Simulation summary

FePtNi6 in Fm-3m, neutral Pt vacancy, 32-atom cell, from the pure elements
functional: SevenNet-0 (machine-learned potential)
ΔE_f: 1.51 eV

Ag2NiSn in P4/nmm, (100) surface, 4.2 Å film
functional: PBEsol
mean NN distance: 2.610 Å
vertical distance between the film's topmost and bottommost nuclei: 2.406 Å
smallest interatomic separation: 2.521 Å

rock-salt lanthanum antimonide (110) in Fm-3m, 11.4 Å film
functional: r²SCAN
remark: doubtful: it includes the strain energy of another functional's geometry
γ_surf: 1.04 J/m^2

face-centered cubic iridium, substitutional Cu (Cu_Ir), 1 in 27
functional: PET-OMat-S (machine-learned potential)
substitution energy E_sub: 0.61 eV

GaAlNP in R3m, (11-20) surface, 3.5 Å film
functional: LDA
ionisation energy: 6.06 eV

wurtzite gallium phosphide (11-20) in P63mc, 3.8 Å film
functional: MACE-MPA-0 (machine-learned potential)
γ_surf: 0.64 J/m^2
experimental value: GaP (F-43m): surface energy = 2 J/m² (single crystal, (111) face, indentation bend fracture)

Re3MoO12 in P4/mmm, N incorporated on the O sublattice (N_O) (site 4 of 4), 1 in 24
functional: r²SCAN
remark: doubtful
density of electronic states g(E) within roughly 0.4 eV on either side of the Fermi level: 0.199 states/eV per atom

B1 magnesium oxide, neutral O interstitial (O_i), 54-atom cell
functional: PBEsol
calculated largest spacing between adjacent energy levels near the Fermi level: 4.003 eV
calculated highest occupied to lowest unoccupied eigenvalue gap: 4.003 eV
experimental value: undoped MgO (Fm-3m): band gap = 7.7 eV (approximate)

ordered Mg0.5Zn0.5HfO3 in R3
functional: PBE
V/N: 11.8 Å³ per atom

PdNiGe2 (100) in Pmn21, 5.3 Å film
functional: LDA
remark: doubtful: it includes the strain energy of another functional's geometry
γ_surf: 1.45 J/m^2

indium(III) oxide in R3m, neutral vacant O site (Va_O) (site 3 of 3), 35-atom cell, O-rich
functional: PBEsol+D3
ΔE_f: 3.36 eV

YSc3Al2N6 in P3m1, neutral vacant Sc site (Va_Sc) (site 2 of 3), 48-atom cell
functional: r²SCAN
avg. 1NN radial relaxation around the defect (+ outward, − inward): 0.101 Å
maximum host-atom displacement Δr_max: 0.122 Å

chromium tantalate (100) in Cmmm, 13.0 Å film
functional: PBE
largest single-site spin moment (m_max): 2.836 μB

HfTi5N6 in C2/m, (100) surface, 6.5 Å film
functional: PBE
mean NN distance: 2.095 Å
vertical distance between the film's topmost and bottommost nuclei: 4.500 Å
smallest interatomic separation: 2.030 Å

WMoTe4 in P-6m2
functional: PBE
calculated largest spacing between adjacent energy levels near the Fermi level: 0.764 eV
calculated highest occupied to lowest unoccupied eigenvalue gap: 0.764 eV

L11 NiCu
functional: AM05
density of electronic states g(E) within roughly 0.2 eV on either side of the Fermi level: 0.935 states/eV per atom
average Fermi velocity: 3.253 10⁵ m/s

copper (110) in Fm-3m, 6.3 Å film
functional: SevenNet-0 (machine-learned potential)
γ_surf: 1.58 J/m^2
experimental value: Cu (Fm-3m): mean surface energy = 1.72 J/m² (at melting point)

In2GaN3 (100) in Cmc21, 15.6 Å film
functional: PBE
calculated bandgap energy: 0.42 eV

CoNiSi4 (101) in P4/mmm, 9.2 Å film
functional: LDA
density of electronic states g(E) within roughly 0.2 eV on either side of the Fermi level: 0.220 states/eV per atom

2H-tungsten diselenide in P63/mmc
functional: HSE06
calculated largest spacing between adjacent energy levels near the Fermi level: 1.392 eV
calculated highest occupied to lowest unoccupied eigenvalue gap: 1.392 eV
experimental value: band gap = 1.2 eV (2H)

ordered TiVSi0.5Ge1.5 in Fmm2
functional: PET-OMat-S (machine-learned potential)
transverse sound velocity v_t of the polycrystalline aggregate: 3.106 km s⁻¹
elastic-constant Debye temperature T_D: 418.3 K

delafossite silver indium oxide (10-10) in R-3m, 4.8 Å film
functional: PW91
calculated bandgap energy: 0.00 eV
experimental value: bulk AgInO2 (α, delafossite, R-3m): band gap = 1.9 eV

alpha-Bi2Pd in C2/m, (010) surface, 8.7 Å film
functional: r²SCAN
density of electronic states g(E) within roughly 0.2 eV on either side of the Fermi level: 0.501 states/eV per atom

MnNiTi2O6 in R3, neutral Mn vacancy, 40-atom cell
functional: PBE
total spin magnetic moment of the cell: 5 μB
largest single-site spin moment (m_max): 3.581 μB